First-principles data

## VGa (Cmcm)
HSE06 results
volume: 14 Å³ per atom

## K₄AuI₂Cl (P2/m)
r2SCAN results
volume: 39 Å³ per atom

## KSrHgAs (F-43m)
r2SCAN results
volume: 30 Å³ per atom

## CsHS (P2₁/m)
r2SCAN results
volume: 31 Å³ per atom

## MoGeSi (Fdd2)
r2SCAN results
volume: 14 Å³ per atom

## K₂MgH₃F (Immm), 4.5 GPa
PET-MAD-S 1.6+D3(BJ) (machine-learned potential) results
volume: 13 Å³ per atom

## 2H delafossite AgAlO₂, -0.75% biaxial strain parallel to (112̄0)
PBEsol results
volume: 11 Å³ per atom
experimental value: unstrained AgAlO2 (P63/mmc): volume = 11.09 Å³/atom (diffraction)

## MgZn₂O₃ (P3m1), +2% biaxial strain parallel to (0001)
PBEsol results
volume: 12 Å³ per atom

## ZrMoCo₄ (F4̄3m)
r2SCAN results
volume: 13 Å³ per atom

## SrBi2O6 (P-31m), +3% biaxial strain in the (10-10) plane
r2SCAN results
volume: 17 Å³ per atom
experimental value: unstrained SrBi2O6 (P-31m): volume = 15.77 Å³/atom (diffraction)

## Cu2HgSnTe4 (I-42m)
r²SCAN+D3(BJ)-ATM results
volume: 30 Å³ per atom

## TiSe₂ (P6₃mc)
r²SCAN+D3(BJ) results
volume: 22 Å³ per atom
experimental value: TiSe2 (P-3m1): volume = 21.80 Å³/atom (diffraction)

## BaCaZn2Sn2 (P-3m1)
LDA results
volume: 25 Å³ per atom

## defect chalcopyrite ZnAl₂Se₄
PET-OMAD-S (machine-learned potential) results
volume: 24 Å³ per atom
experimental value: volume = 23.58 Å³/atom (diffraction)

## Ag₂LiAsTe₂Se₂ (C2)
PET-OMAD-S (machine-learned potential) results
volume: 27 Å³ per atom

## N (C222₁)
HSE06+D3 results
remark: doubtful: two programs disagree under rVV10
volume: 21 Å³ per atom

## BaAlSiF (P4/nmm)
PBEsol results
volume: 21 Å³ per atom

## Hf2NbInC (P4/mmm)
PBEsol results
volume: 17 Å³ per atom

## MgRh₂NiC (P4/mmm)
LDA results
volume: 12 Å³ per atom

## MgHf₂Au₃ (P4/mmm), 5 GPa
PBEsol results
volume: 18 Å³ per atom

## antiperovskite Mg₃NP
SevenNet-0 (machine-learned potential) results
volume: 14 Å³ per atom

## MgZnAl (Imma)
r²SCAN-L results
volume: 17 Å³ per atom

## CsInCl₂ (R3̄m)
LDA results
volume: 34 Å³ per atom

## LaZn₃ (Pmmn)
SOGGA results
volume: 20 Å³ per atom